Calculated properties

## Ag1 Cd1 Ta1 (No. 129)
PET-OMat-S (machine-learned potential) results
remark: without LO-TO splitting
maximum zone-center phonon frequency (no LO-TO splitting): 159 cm-1

## F6 Os1 Rb1 (No. 166), at the lattice parameters of CsOsF$_6$
HSE06 results
remark: without LO-TO splitting
maximum zone-center phonon frequency (no LO-TO splitting): 688 cm-1

## Ta4 Ti1 W5 (No. 123)
PET-OMAD-S (machine-learned potential) results
remark: without LO-TO splitting
maximum zone-center phonon frequency (no LO-TO splitting): 265 cm-1

## Se2 Te1 Zn3 (No. 156)
r2SCAN results
remark: without LO-TO splitting
maximum zone-center phonon frequency (no LO-TO splitting): 238 cm-1

## As1 Ga1 In2 P1 Sb1 (No. 8), under +2.25% shear between [100] and [010]
PET-MAD-S 1.6 (machine-learned potential) results
remark: without LO-TO splitting
maximum zone-center phonon frequency (no LO-TO splitting): 334 cm-1

## Ag2 Pb1 S2 Se2 Si1 (No. 42)
LDA results
remark: without LO-TO splitting
maximum zone-center phonon frequency (no LO-TO splitting): 507 cm-1

## Cu1 La1 Ni1 P2 (No. 119)
MACE-MPA-0 (machine-learned potential) results
remark: without LO-TO splitting
maximum zone-center phonon frequency (no LO-TO splitting): 264 cm-1

## Al5 As1 P4 (No. 82)
PBEsol results
remark: without LO-TO splitting
maximum zone-center phonon frequency (no LO-TO splitting): 431 cm-1

## Cd1 Ge1 Zn1 (No. 63)
r2SCAN results
remark: doubtful: it relaxed to a cell whose proportions differ from the given one's by over 8%; without LO-TO splitting
maximum zone-center phonon frequency (no LO-TO splitting): 252 cm-1

## IrIn6 (P4/mmm), -2% biaxial strain in the (001) plane
PET-OMAD-S (machine-learned potential) results
remark: without LO-TO splitting
maximum zone-center phonon frequency (no LO-TO splitting): 173 cm-1

## Se3 Zr1 (No. 11), uniaxially strained by +2% along [010]
HSE06+D3(BJ) results
remark: without LO-TO splitting
maximum zone-center phonon frequency (no LO-TO splitting): 310 cm-1
observed: unstrained Se3 Zr1 (Se3 Zr1 type, P21/m): highest zone-centre phonon 302 cm⁻¹ (Ag mode, Se-Se pair stretch, Raman)

## S4 Sn1 Zn2 (No. 82), at the lattice parameters of Zn$_2$SnSe$_4$
PBEsol results
remark: without LO-TO splitting
maximum zone-center phonon frequency (no LO-TO splitting): 315 cm-1

## C5 Nb2 Si2 Zr1 (No. 156)
HSE06 results
remark: without LO-TO splitting
maximum zone-center phonon frequency (no LO-TO splitting): 793 cm-1

## As1 Ge1 La2 Pd2 (No. 187), at 2 GPa
PBEsol results
remark: without LO-TO splitting
maximum zone-center phonon frequency (no LO-TO splitting): 222 cm-1

## Cs1 Hg1 Na1 S2 (No. 119)
r2SCAN results
remark: without LO-TO splitting
maximum zone-center phonon frequency (no LO-TO splitting): 276 cm-1

## zinc-blende GaAs (F-43m)
HSE06 results
remark: without LO-TO splitting
maximum zone-center phonon frequency (no LO-TO splitting): 268 cm-1
observed: highest zone-centre phonon 268.2 cm⁻¹ (far-infrared ellipsometry)

## Ge1 Li2 Mg1 Te4 (No. 82)
PET-MAD-S 1.6 (machine-learned potential) results
remark: without LO-TO splitting
maximum zone-center phonon frequency (no LO-TO splitting): 340 cm-1

## Nb4Ti3Mo2 (P-3m1)
MACE-MPA-0 (machine-learned potential) results
remark: without LO-TO splitting
maximum zone-center phonon frequency (no LO-TO splitting): 250 cm-1

## Ge1 Mg1 O6 Y2 (No. 148)
PBEsol results
remark: without LO-TO splitting
maximum zone-center phonon frequency (no LO-TO splitting): 711 cm-1

## Ag5Sn (R32)
HSE06 results
remark: without LO-TO splitting
maximum zone-center phonon frequency (no LO-TO splitting): 153 cm-1

## In5Ga2Sb3As4 (R3m)
BEEF-vdW results
remark: without LO-TO splitting
maximum zone-center phonon frequency (no LO-TO splitting): 225 cm-1

## O3 Pt1 Sr1 (No. 74)
r2SCAN results
remark: without LO-TO splitting
maximum zone-center phonon frequency (no LO-TO splitting): 641 cm-1

## Al1 As1 Ga3 N3 (No. 156), under +1.2% shear between [1$\bar{1}$00] and [11$\bar{2}$0]
PET-OMat-S (machine-learned potential) results
remark: without LO-TO splitting
maximum zone-center phonon frequency (no LO-TO splitting): 610 cm-1

## Al2 O11 Ti4 (No. 2)
SevenNet-l3i5+D3(BJ) (machine-learned potential) results
remark: without LO-TO splitting
maximum zone-center phonon frequency (no LO-TO splitting): 966 cm-1